{"formula": "γ-TeO2", "sg": "No. 19", "case": "+1.5% shear strain between [010] and [001]", "xc": "N12", "E_strained − E_unstrained [meV/atom]": 0.460, "shear component of the stress tensor [GPa]": 0.634}
{"formula": "trigonal MgRbSbI6", "sg": "No. 149", "case": "at 6 GPa", "xc": "DFT-r2SCAN", "ΔV/V [%]": -22.92}
{"formula": "cubic PtNiGe", "sg": "No. 216", "xc": "SCAN", "average volume per atom [Å^3/atom]": 14.6}
{"formula": "triclinic Ta2Ca2O7", "sg": "No. 2", "case": "on the lattice of Ca2V2O7", "xc": "DFT-r2SCAN", "mean nearest-neighbor separation [Å]": 1.905, "avg. 1NN shell distance (Ta site) [Å]": 1.876}
{"formula": "TaNb2N5", "sg": "Cmc21", "xc": "DFT-HSE06", "average volume per atom [Å^3/atom]": 12.7}
{"formula": "Mg2CdZnSe4", "sg": "P-4m2", "xc": "DFT-HSE06", "calculated E_g [eV]": 2.63}
{"formula": "Na2AgCl3", "sg": "Immm", "case": "+2% biaxial strain in the (001) plane", "xc": "DFT-r2SCAN", "average volume per atom [Å^3/atom]": 22.3}
{"formula": "hexagonal ZnTe", "sg": "No. 186", "case": "+3% biaxial strain in the (11-20) plane", "experiment": "ZnTe (P63mc): band gap = 2.3 eV (nanostructure, micro-photoluminescence of single nanowires at room temperature)", "xc": "HLE17", "calculated E_g [eV]": 1.44}
{"formula": "monoclinic Ca4Si2SeS7", "sg": "No. 6", "xc": "DFT-PBEsol", "ε_∞ (isotropic average)": 5.454, "static refractive index n(0) averaged over directions": 2.335}
{"formula": "tetragonal Cu3Ti", "sg": "No. 123", "xc": "PET-OMat-S (machine-learned potential)", "B_0 [GPa]": 123}
{"formula": "Mg2InN", "sg": "P63/mmc", "xc": "DFT-PBEsol", "lowest zone-center optical phonon frequency (negative if imaginary) [1/cm]": 25.29, "phonon-induced electrical resistivity parallel to the basal plane at 300 K [μΩ·cm]": 27.67, "phonon-induced electrical resistivity in the c direction at 300 K [μΩ·cm]": 129.8, "electron-phonon coupling parameter": 0.668, "conduction-electron mean free path at 300 K [nm]": 5.067}
{"formula": "orthorhombic TlAgTe", "sg": "No. 62", "experiment": "volume = 27.44 Å³/atom (diffraction)", "xc": "DFT-r2SCAN", "average volume per atom [Å^3/atom]": 28.5}
{"formula": "Ruddlesden–Popper Sr3Ti2O7", "sg": "I4/mmm", "case": "+2.25% shear strain between [100] and [001]", "xc": "DFT-PBEsol", "remark": "without LO-TO splitting", "ω_max(Γ) [1/cm]": 682}
{"formula": "tetragonal ZnRu2Zr", "sg": "No. 123", "xc": "DFT-r2SCAN", "remark": "without LO-TO splitting", "ω_max(Γ) [1/cm]": 235}
{"formula": "cubic Sc3BSn", "sg": "No. 221", "xc": "DFT-r2SCAN", "longitudinal wave speed c_L in a polycrystal [km s⁻¹]": 6.555, "transverse wave speed c_T in a polycrystalline solid [km s⁻¹]": 4.139, "Debye temperature from elastic constants [K]": 498.2}
{"formula": "InBiO2", "sg": "P63/mmc", "case": "-1.2% biaxial strain in the (11-20) plane", "xc": "DFT-PBEsol", "remark": "without LO-TO splitting", "ω_max(Γ) [1/cm]": 524}
{"formula": "monoclinic Sc4GeSe2Te", "sg": "No. 10", "xc": "DFT-PBEsol", "lowest zone-center optical phonon frequency (negative if imaginary) [1/cm]": 78.49}
{"formula": "Ag2Zn3", "sg": "P-3m1", "xc": "PET-MAD-S 1.6 (machine-learned potential)", "polycrystalline shear modulus in the Voigt-Reuss-Hill approximation [GPa]": 20.34, "Hill Young's modulus E_H [GPa]": 56.24, "elastic modulus C11 [GPa]": 105.7, "elastic modulus C12 [GPa]": 68.61, "elastic modulus C13 [GPa]": 51.07, "elastic modulus C33 [GPa]": 174.7}
{"formula": "orthorhombic NiCoZrHf", "sg": "No. 38", "case": "+2% biaxial strain in the (001) plane", "xc": "DFT-r2SCAN", "cell parameter a [Å]": 4.140, "cell length b [Å]": 3.280, "lattice parameter c [Å]": 9.532, "D_calc [g/cc]": 9.939, "mean nearest-neighbor separation [Å]": 2.623, "minimum first-shell coordination distance d_min of Zr [Å]": 2.648}
{"formula": "HfZr2O6", "sg": "P-31m", "xc": "DFT-PBEsol", "remark": "without LO-TO splitting", "ω_max(Γ) [1/cm]": 728}
{"formula": "trigonal Mg5CaAs4", "sg": "No. 164", "xc": "DFT (LDA)", "remark": "without LO-TO splitting", "ω_max(Γ) [1/cm]": 290}
{"formula": "Mg2SnPbPAs3", "sg": "P1", "xc": "DFT-r2SCAN", "average volume per atom [Å^3/atom]": 27.7}
{"formula": "MgZn4S5", "sg": "R3m", "xc": "PET-OMAD-S (machine-learned potential)", "polycrystalline shear modulus in the Voigt-Reuss-Hill approximation [GPa]": 28.60, "Hill Young's modulus E_H [GPa]": 75.63, "elastic modulus C11 [GPa]": 118.1, "elastic modulus C12 [GPa]": 51.00, "elastic modulus C13 [GPa]": 42.92, "elastic modulus C33 [GPa]": 128.8}
{"formula": "rhombohedral ScBiSeTe2", "sg": "No. 166", "xc": "optPBE-vdW", "average volume per atom [Å^3/atom]": 31.9}
{"formula": "orthorhombic Zn3Rh6NbHf2", "sg": "No. 71", "case": "-2.25% uniaxial strain along [010]", "xc": "r2SCAN+SOC", "density of states within about 0.4 eV of the Fermi energy [states/eV per atom]": 0.411}
{"formula": "trigonal Mo2InRbO8", "sg": "No. 164", "experiment": "volume = 18.62 Å³/atom (diffraction)", "xc": "DFT-r2SCAN", "average volume per atom [Å^3/atom]": 18.8}
{"formula": "trigonal Ga5InAs6", "sg": "No. 157", "case": "+1.5% uniaxial strain along [11-20]", "xc": "DFT-HSE06", "mean lateral strain ε_lat [%]": -0.322}
{"formula": "monoclinic ThSe2Cl2", "sg": "No. 12", "case": "+1.5% biaxial strain in the (001) plane", "xc": "r2SCAN+D3(BJ)", "lowest zone-center optical phonon frequency (negative if imaginary) [1/cm]": 30.10}
{"formula": "Ga3AlN3As", "sg": "Pm", "xc": "DFT-r2SCAN", "remark": "without LO-TO splitting", "ω_max(Γ) [1/cm]": 632}
{"formula": "SnN2", "sg": "Pa-3", "xc": "optB88-vdW", "remark": "doubtful: it includes the strain energy of another functional's geometry", "enthalpy of formation [eV per atom]": 0.14}
{"formula": "orthorhombic SnCSi6", "sg": "No. 25", "xc": "LDA+SOC", "remark": "doubtful: it includes the strain energy of another functional's geometry", "mixing enthalpy with respect to Pmmn SnSi3 and Pmmn CSi3 [meV/atom]": 123.4}
{"formula": "tetragonal CoLi2Sr2O2S2", "sg": "No. 139", "case": "+0.75% uniaxial strain along [001]", "xc": "DFT-r2SCAN", "average volume per atom [Å^3/atom]": 16.2}